Simulation summary

1. CoPtSi2 (P4/mmm): PBEsol DOS within ~0.2 eV of E$_F$ 0.673 states/eV per atom, average v$_F$ 4.472 10⁵ m/s
2. L12 ScIr$_3$ (#221): PBE DOS within ~0.2 eV of E$_F$ 1.056 states/eV per atom, average v$_F$ 3.976 10⁵ m/s, free-carrier plasma energy averaged over all directions 6.303 eV, product of resistivity and electron mean free path, averaged over directions 6.246 10⁻¹⁶ Ω m²
3. Co$_2$P$_2$S$_3$Se$_3$ (#146): rev-vdW-DF2 DOS within ~0.2 eV of E$_F$ 0.213 states/eV per atom
4. CoCu$_3$Al$_3$ (#44): PBE DOS within ~0.2 eV of E$_F$ 0.390 states/eV per atom
5. Mn$_3$Sn (#194), antiferromagnetic order between adjacent (0001) planes: PBEsol DOS within ~0.2 eV of E$_F$ 0.681 states/eV per atom, largest local magnetic moment (spin contribution) 1.866 μ_B, energy relative to the FM-initialized state -42.12 meV per Mn atom; vs experiment: Mn3Sn (P63/mmc): ordered moment = 3 μB (for Mn, by neutron diffraction)
6. WReTe4 (P-6m2): optB88-vdW DOS within ~0.2 eV of E$_F$ 0.596 states/eV per atom
7. ScTiAl2O6 (P-3m1): PBEsol DOS within ~0.2 eV of E$_F$ 0.184 states/eV per atom, spin polarisation near the Fermi level 99.67 %, largest local magnetic moment (spin contribution) 0.849 μ_B
8. Pb$_2$SbNbTe$_6$ (#164): vdW-DF-cx DOS within ~0.2 eV of E$_F$ 0.622 states/eV per atom
9. Li$_2$AgSn (#216): LDA DOS within ~0.2 eV of E$_F$ 0.248 states/eV per atom, average v$_F$ 10.50 10⁵ m/s
10. TaSn$_2$S$_4$Se$_2$ (#156), cell parameters taken from VSn$_2$S$_4$Se$_2$: PBEsol DOS within ~0.2 eV of E$_F$ 0.252 states/eV per atom
11. ZrN (#194): AM05 DOS within ~0.2 eV of E$_F$ 0.372 states/eV per atom
12. Hf3VSe8, sheet, -0.8% biaxial strain in its plane: revPBE (remark: doubtful: the average over energy may be far from the value at the Fermi level itself, and can even change the other way) DOS within ~0.2 eV of E$_F$ 0.445 states/eV per atom
13. ZrSeTe, sheet: PBEsol DOS within ~0.2 eV of E$_F$ 0.222 states/eV per atom
14. ordered PtGe$_{0.5}$Si$_{0.5}$ (#11), (010) in-plane biaxial strain of +3%, no out-of-plane cell relaxation: MS2 DOS within ~0.2 eV of E$_F$ 0.275 states/eV per atom
15. L12 TaRh$_3$: PBEsol DOS within ~0.2 eV of E$_F$ 0.525 states/eV per atom, average v$_F$ 5.360 10⁵ m/s
16. zinc blende Sn$_{0.5}$Ge$_{0.5}$: WC DOS within ~0.2 eV of E$_F$ 0.071 states/eV per atom
17. face-centered cubic Al, uniaxial strain ε = -1% along [111]: revPBE DOS within ~0.2 eV of E$_F$ 0.383 states/eV per atom, average v$_F$ 14.99 10⁵ m/s
18. HgZn$_4$As$_3$ (#123): optB88-vdW DOS within ~0.2 eV of E$_F$ 0.303 states/eV per atom, G$_{VRH}$ 10.22 GPa, isotropic Young's modulus in the Voigt–Reuss–Hill (VRH) scheme 27.31 GPa, single-crystal elastic constant C11 67.18 GPa, single-crystal elastic constant C12 9.19 GPa, single-crystal elastic constant C13 20.09 GPa
19. ordered Ga$_{0.125}$Al$_{0.875}$ (#65), uniaxial strain ε = -1% along [010]: PBEsol DOS within ~0.2 eV of E$_F$ 0.419 states/eV per atom
20. PdAuSn$_4$Sb$_4$ (#21): LDA DOS within ~0.2 eV of E$_F$ 0.473 states/eV per atom
21. ordered W$_{0.8}$Mo$_{0.2}$C (#8), uniaxial strain ε = -1% along [010]: PBEsol DOS within ~0.2 eV of E$_F$ 0.160 states/eV per atom, strain energy per atom 2.396 meV per atom, uniaxial stress (tension positive) -6.794 GPa
22. ordered Hf$_{0.5}$Zr$_{0.5}$N (#123): optB88-vdW DOS within ~0.2 eV of E$_F$ 0.317 states/eV per atom, average v$_F$ 9.981 10⁵ m/s
23. ordered PtIn$_{1.5}$Ga$_{0.5}$ (#115), at 3 GPa: PBEsol DOS within ~0.2 eV of E$_F$ 0.380 states/eV per atom
24. ordered Hf$_{0.4}$Ti$_{0.6}$N (#166), uniaxial strain ε = -1.5% along [0001]: PBE DOS within ~0.2 eV of E$_F$ 0.398 states/eV per atom, strain energy per atom 2.637 meV per atom, uniaxial stress (tension positive) -5.343 GPa
25. Bh CoPt (#187), at 4 GPa: PBEsol DOS within ~0.2 eV of E$_F$ 0.941 states/eV per atom, average v$_F$ 3.833 10⁵ m/s, spin polarisation near the Fermi level -63.03 %, largest local magnetic moment (spin contribution) 1.965 μ_B; vs experiment: CoPt (P4/mmm) at ambient pressure: ordered moment = 1.7 μB (powder, for Co, neutron diffraction)
26. TiSnSe$_4$ (#10), (100) in-plane biaxial strain of -3%, no out-of-plane cell relaxation: optB88-vdW DOS within ~0.2 eV of E$_F$ 0.278 states/eV per atom
27. TaTiN2 (Imm2): r2SCAN DOS within ~0.2 eV of E$_F$ 0.622 states/eV per atom
28. Ge (P63/mmc): PBEsol DOS within ~0.2 eV of E$_F$ 0.447 states/eV per atom
29. L12 Fe$_3$Ge: PBE DOS within ~0.2 eV of E$_F$ 0.703 states/eV per atom, average v$_F$ 2.448 10⁵ m/s, spin polarisation near the Fermi level -61.36 %, largest local magnetic moment (spin contribution) 2.167 μ_B; vs experiment: ordered moment = 2.2 μB (for Fe, by magnetisation measurements)
30. ZrCo$_2$ (#227), cell parameters taken from ZrW$_2$: vdW-DF DOS within ~0.2 eV of E$_F$ 1.749 states/eV per atom, spin polarisation near the Fermi level -50.49 %, largest local magnetic moment (spin contribution) 1.308 μ_B
31. Fe$_3$Ni$_3$AlSb (#38), biaxially strained by +0.75% in the (001) plane: PBE DOS within ~0.2 eV of E$_F$ 0.799 states/eV per atom, spin polarisation near the Fermi level -32.27 %, largest local magnetic moment (spin contribution) 2.047 μ_B
32. NbS2, sheet: r2SCAN DOS within ~0.2 eV of E$_F$ 0.633 states/eV per atom